DFT results

| Formula | Symmetry | System | Method | Remark | Result | experiment |
|---|---|---|---|---|---|---|
| Ta5S8 | C2/m | +0.8% (100) biaxial strain | r2SCAN+D3(BJ) | - | atomic volume 18.1 Å³ per atom | - |
| Ni3Si4 | C2/m | +1.2% biaxial strain in the (010) plane | PBEsol | - | computed bandgap energy 0.00 eV | - |
| Mg5Ag6Pb | Immm | - | r2SCAN | - | B0 67 GPa | - |
| C12H12S4 | P21/c | at 3 GPa | TASK | - | electron effective mass 5.38 mₑ | - |
| C12H12Br4CuN2 | P-1 | - | HSE06+D3(BJ) | - | atomic volume 12.1 Å³ per atom | volume 12.62 Å³/atom (120 K, diffraction) |
| Cs3RbO8 | C2 | - | SevenNet-l3i5 (machine-learned potential) | doubtful: it relaxed to a cell whose proportions differ from the given one's by over 8% | formation energy per atom -0.85 eV/atom | - |
| Mn2InGa | P4/mmm | - | PBEsol | - | electronic density of states near the Fermi level (within about 0.2 eV) 0.511 states/eV per atom; mean Fermi speed 4.739 10⁵ m/s; near-EF spin polarization -32.63 %; maximum local spin moment 2.656 μ_B; magnetocrystalline anisotropy energy (positive for an easy axis) 0.238 meV per atom; K_MCA (> 0 for an easy axis) 2.611 MJ/m³ | - |
| Ru3Cu2 | R-3m | - | HSE06 | - | electronic density of states near the Fermi level (within about 0.2 eV) 0.831 states/eV per atom | - |
| Zr2Ir2GaAl | P-6m2 | - | r2SCAN | - | formation energy per atom -0.87 eV/atom | - |
| La2HfRh4Sn3 | P-4m2 | - | PET-MAD-S 1.6 (machine-learned potential) | - | C44 17.10 GPa; Poisson's ratio from the Hill-averaged bulk and shear moduli 0.399; longitudinal sound velocity vl (polycrystalline) 3.826 km/s; vt (polycrystal) 1.569 km/s; ΘD (elastic) 189.4 K | - |
| BiN2F5 | Immm | - | r2SCAN+D3(BJ) | doubtful: two programs disagree under rev-vdW-DF2 | atomic volume 17.0 Å³ per atom | - |
| RhAgCu5Al | Pmm2 | +2.25% shear deformation between [010] and [001] | N12 | - | computed bandgap energy 0.00 eV | - |
| GaAlS3 | Cmc21 | -0.75% (010) biaxial strain | PBE0 | - | computed bandgap energy 4.37 eV | - |
| Ti3Ni2Zn | P4/mmm | - | PET-OMat-S (machine-learned potential) | - | atomic volume 14.2 Å³ per atom | - |
| CoPtV2Si4 | Pm | - | LDA | - | formation energy per atom -0.49 eV/atom | - |
| BeHgZn2Se4 | R3m | - | r2SCAN | - | atomic volume 22.9 Å³ per atom | - |
| ditungsten boride (W2B) | I4/mcm | - | LDA (VWN) | - | computed bandgap energy 0.00 eV | band gap 0 eV (a metal, no gap) |
| V3C | Pnma | - | r2SCAN | - | electronic density of states near the Fermi level (within about 0.4 eV) 0.754 states/eV per atom; isotropic shear modulus μ (Hill approximation) 77.93 GPa; polycrystalline Young's modulus (Hill) 211.4 GPa; Poisson's ratio from the Hill-averaged bulk and shear moduli 0.356; longitudinal sound velocity vl (polycrystalline) 7.454 km/s; vt (polycrystal) 3.521 km/s | - |
| lanthanum stannate (La2Sn2O7) | Fd-3m | -1% strain applied along the [001] axis | PBE0 | - | computed Eg^dir 5.141 eV | unstrained La2Sn2O7 (pyrochlore, Fd-3m): band gap 4.3 eV |
| Pb2SeTe | Pmn21 | - | r2SCAN+rVV10 | - | formation energy per atom -0.56 eV/atom | - |
| FePt3Ni2 | P1 | ordered P1 structure | LDA | doubtful: it includes the strain energy of another functional's geometry | total energy with respect to the C2/m-ordered phase -9.192 meV per atom | - |
| LaZnAl2Si | I4mm | - | vdW-DF-C09 | - | electronic density of states near the Fermi level (within about 0.2 eV) 0.485 states/eV per atom | - |
| WPt4 | I4/m | - | r2SCAN | - | a 6.254 Å; c lattice constant 3.906 Å; mass density 20.96 g/cc; nearest-neighbor distance averaged over all atoms 2.743 Å; shortest Pt–X distance (X in the first shell) 2.739 Å; d_max from Pt to its first coordination shell 2.880 Å | - |
| LaFeSi | P4/nmm | +3% (100) biaxial strain | HSE06 | - | electronic density of states near the Fermi level (within about 0.2 eV) 0.738 states/eV per atom; strain-induced change in total energy 12.44 meV per atom; mean biaxial stress (tension positive) 3.177 GPa | - |